DFT results

ordered In0.75Ga0.25P in Cmmm
functional: MACE-MPA-0 (machine-learned potential)
lowest optical phonon at the zone centre (negative if imaginary): 42.99 cm⁻¹

β-quartz GeO2
functional: DFT (PBEsol)
lowest optical phonon at the zone centre (negative if imaginary): -110.9 cm⁻¹

zinc blende GaN in F-43m, (110) in-plane biaxial strain of -1.2%
functional: PW91
lowest optical phonon at the zone centre (negative if imaginary): 567.8 cm⁻¹

PbZrO3 in Amm2
functional: DFT (PBE)
lowest optical phonon at the zone centre (negative if imaginary): -64.80 cm⁻¹

MgNb2O6 in P-421m
functional: SevenNet-0 (machine-learned potential)
lowest optical phonon at the zone centre (negative if imaginary): -103.8 cm⁻¹

cubic perovskite CaZrO3
functional: DFT (PBEsol)
lowest optical phonon at the zone centre (negative if imaginary): -179.3 cm⁻¹

SrMgCl4 in R-3m
functional: DFT (PBE)
lowest optical phonon at the zone centre (negative if imaginary): -137.3 cm⁻¹
mean electronic relative permittivity: 3.112
long-wavelength refractive index (mean over directions): 1.764
birefringence (extraordinary less ordinary index): -0.014

wurtzite Si0.5Ge0.5, (0001) in-plane biaxial strain of -2.4%
functional: DFT (PBEsol)
lowest optical phonon at the zone centre (negative if imaginary): 66.92 cm⁻¹

zinc-blende InP in F-43m, -2% biaxial strain in the (001) plane
functional: DFT (PBE)
lowest optical phonon at the zone centre (negative if imaginary): 288.7 cm⁻¹

HfTaN2 in P-6m2, at 4 GPa
functional: SevenNet-0 (machine-learned potential)
lowest optical phonon at the zone centre (negative if imaginary): 101.6 cm⁻¹

beta-Si3N4, +2% [0001] uniaxial strain
functional: DFT (PBEsol)
lowest optical phonon at the zone centre (negative if imaginary): 169.8 cm⁻¹
mean electronic relative permittivity: 4.334
lab value: unstrained Si3N4 (P63/m): electronic permittivity = 4

Ca6BiSiN2 in Fm-3m
functional: DFT (PBEsol)
lowest optical phonon at the zone centre (negative if imaginary): 64.24 cm⁻¹

cristobalite-like BPO4, (001) in-plane biaxial strain of +1.5%
functional: r2SCAN meta-GGA
lowest optical phonon at the zone centre (negative if imaginary): 227.9 cm⁻¹

zinc blende GaP, (110) in-plane biaxial strain of -1%
functional: DFT (PBEsol)
lowest optical phonon at the zone centre (negative if imaginary): 360.6 cm⁻¹

PbMgSeTe in P3m1
functional: PET-OMAD-S (machine-learned potential)
lowest optical phonon at the zone centre (negative if imaginary): 15.52 cm⁻¹

ordered Sn0.25Si0.75 in P-4m2, +2.25% axial strain along [110] at fixed cross-section
functional: PET-OMat-S (machine-learned potential)
lowest optical phonon at the zone centre (negative if imaginary): 101.6 cm⁻¹

WZ AlAs, (0001) in-plane biaxial strain of -3%
functional: DFT-LDA
lowest optical phonon at the zone centre (negative if imaginary): 64.20 cm⁻¹
mean electronic relative permittivity: 9.400
lab value: unstrained AlAs (zinc-blende, F-43m): electronic permittivity = 8.2

β-CuCl, -0.8% [1-100] uniaxial strain
functional: GFN1-xTB (tight binding)
lowest optical phonon at the zone centre (negative if imaginary): 50.56 cm⁻¹

ZrN in P63/mmc, -1.5% biaxial strain in the (0001) plane
functional: DFT (PBE)
lowest optical phonon at the zone centre (negative if imaginary): 176.8 cm⁻¹

ordered Cd0.5Zn0.5O in R3m
functional: PET-OMat-S (machine-learned potential)
lowest optical phonon at the zone centre (negative if imaginary): 66.01 cm⁻¹

Os in P63/mmc
functional: PET-OMat-S (machine-learned potential)
lowest optical phonon at the zone centre (negative if imaginary): 158.9 cm⁻¹

ordered W0.5Mo0.5O3 in P4mm, external pressure of 1.5 GPa
functional: SevenNet-0 (machine-learned potential)
lowest optical phonon at the zone centre (negative if imaginary): -60.79 cm⁻¹

Sr2NiWS6 in Fm-3m
functional: PET-OMat-S (machine-learned potential)
lowest optical phonon at the zone centre (negative if imaginary): -135.4 cm⁻¹

θ-CuGa2 in P4/mmm
functional: DFT-LDA
lowest optical phonon at the zone centre (negative if imaginary): 75.30 cm⁻¹